Simulation summary

AgIn5Se4S4 in P-42m, no. 111 was studied in r²SCAN+rVV10, where its calculated smallest direct band-gap energy E_g,dir equals 0.83 eV.
Within r²SCAN+rVV10, SrLaAuS3 in P2_1/m, no. 11 is found to have a calculated smallest direct band-gap energy E_g,dir of 0.51 eV and a calculated fundamental gap including spin–orbit effects of 0.46 eV.
RbBe2F5 in C2 was studied in HSE06, where its calculated smallest direct band-gap energy E_g,dir equals 9.60 eV and its calculated fundamental gap including spin–orbit effects equals 9.59 eV.
Rb2CoTiS4 in Fddd, no. 70 was studied in HSE06, where its calculated smallest direct band-gap energy E_g,dir equals 2.83 eV.
CsKTcO4 in P21/m was studied in HSE06, where its calculated smallest direct band-gap energy E_g,dir equals 1.67 eV.
Within HSE06, Ag2Pb2NpO6 in C2/m, no. 12 is found to have a calculated smallest direct band-gap energy E_g,dir of 3.16 eV.
VO(HPO4)·4H2O in P-1, no. 2 was studied in HSE06, where its calculated smallest direct band-gap energy E_g,dir equals 4.06 eV.
Within HSE06, BiGeF5 in P1, no. 1 is found to have a calculated smallest direct band-gap energy E_g,dir of 5.37 eV, a calculated fundamental gap including spin–orbit effects of 4.19 eV and a calculated direct band gap with SOC of 4.38 eV.
SrCaSi2P4 in I-4, no. 82 was studied in HSE06, where its calculated smallest direct band-gap energy E_g,dir equals 2.15 eV and its calculated fundamental gap including spin–orbit effects equals 2.03 eV.
Within HSE06, Sr3Sc2O6 in I4/mmm, no. 139 is found to have a calculated smallest direct band-gap energy E_g,dir of 4.04 eV and a calculated fundamental gap including spin–orbit effects of 4.04 eV.
Within HSE06, EuZn2As2 in P-3m1 is found to have a calculated smallest direct band-gap energy E_g,dir of 0.85 eV.
Within HSE06, BiMn3(BO3)4 in C2, no. 5 is found to have a calculated smallest direct band-gap energy E_g,dir of 2.93 eV and a calculated fundamental gap including spin–orbit effects of 2.84 eV.
Within HSE06, CsTl2SF in P21/m is found to have a calculated smallest direct band-gap energy E_g,dir of 1.95 eV, a calculated fundamental gap including spin–orbit effects of 1.41 eV and a calculated direct band gap with SOC of 1.75 eV.
Within HSE06, Li6H5F in C2/m, no. 12 is found to have a calculated smallest direct band-gap energy E_g,dir of 5.11 eV and a calculated fundamental gap including spin–orbit effects of 4.96 eV.
Within r2SCAN, NaInP2S7 in C2, no. 5 is found to have a calculated smallest direct band-gap energy E_g,dir of 2.38 eV.
Within HSE06, CaRuF6 in P312, no. 149 is found to have a calculated smallest direct band-gap energy E_g,dir of 2.56 eV.
CsCrSe3 in P-1, no. 2 was studied in r²SCAN+rVV10, where its calculated smallest direct band-gap energy E_g,dir equals 0.45 eV.
SrCrSn2F8 in Pmmm, no. 47 was studied in HSE06, where its calculated smallest direct band-gap energy E_g,dir equals 3.65 eV and its calculated fundamental gap including spin–orbit effects equals 3.64 eV.
Within r²SCAN+rVV10, Ca3SbAs in Cmce, no. 64 is found to have a calculated smallest direct band-gap energy E_g,dir of 0.11 eV and a calculated fundamental gap including spin–orbit effects of 0.06 eV.
Within GW (G0W0@r²SCAN), Zn3BeTe4 in I-42m, no. 121 is found to have a calculated smallest direct band-gap energy E_g,dir of 3.10 eV, a spectral weight of the quasiparticle peak at the VBM of 0.79, a QP renormalization factor Z_CBM of 0.80, a calculated fundamental gap including spin–orbit effects of 2.82 eV and a calculated direct band gap with SOC of 2.82 eV.
Fr2BiCuCl6 in Fm-3m, no. 225 was studied in HSE06, where its calculated smallest direct band-gap energy E_g,dir equals 3.15 eV, its calculated fundamental gap including spin–orbit effects equals 1.57 eV and its calculated direct band gap with SOC equals 2.09 eV.
V2P4S13 in P-1, no. 2 was studied in HSE06, where its calculated smallest direct band-gap energy E_g,dir equals 2.38 eV.
Within HSE06, DyErCl6 in C2 (remark: 4f levels left out) is found to have a calculated smallest direct band-gap energy E_g,dir of 6.12 eV.
Li2Sn(BO3)2 in P-3, no. 147 was studied in HSE06, where its calculated smallest direct band-gap energy E_g,dir equals 6.11 eV, its calculated fundamental gap including spin–orbit effects equals 5.74 eV and its calculated direct band gap with SOC equals 6.10 eV.
When CsSc(SeO3)2 (Pnma) is measured, the optical gap is 5.2 eV (298 K, UV-vis diffuse reflectance). CsSc(SeO3)2 in Pnma, no. 62 was studied in HSE06, where its calculated smallest direct band-gap energy E_g,dir equals 5.89 eV and its calculated fundamental gap including spin–orbit effects equals 5.86 eV.
WF5 in C2/c, no. 15 was studied in HSE06, where its calculated smallest direct band-gap energy E_g,dir equals 1.72 eV.
BaInCrF6 in P3m1 was studied in HSE06, where its calculated smallest direct band-gap energy E_g,dir equals 4.10 eV.
Ra2TiTaO6 in I4/mmm was studied in HSE06, where its calculated smallest direct band-gap energy E_g,dir equals 1.84 eV and its calculated fundamental gap including spin–orbit effects equals 1.76 eV.
Within HSE06, GeOSe in P2_1/c, no. 14 is found to have a calculated smallest direct band-gap energy E_g,dir of 2.99 eV and a calculated fundamental gap including spin–orbit effects of 2.97 eV.
SrAgCrF6 in P2_1/c, no. 14 was studied in HSE06, where its calculated smallest direct band-gap energy E_g,dir equals 5.15 eV.
La2Si2O7 in C2/m, no. 12 was studied in HSE06, where its calculated smallest direct band-gap energy E_g,dir equals 6.30 eV and its calculated fundamental gap including spin–orbit effects equals 6.22 eV.
K2SrCeO4 in P2/m, no. 10 was studied in HSE06, where its calculated smallest direct band-gap energy E_g,dir equals 4.18 eV and its calculated fundamental gap including spin–orbit effects equals 4.06 eV.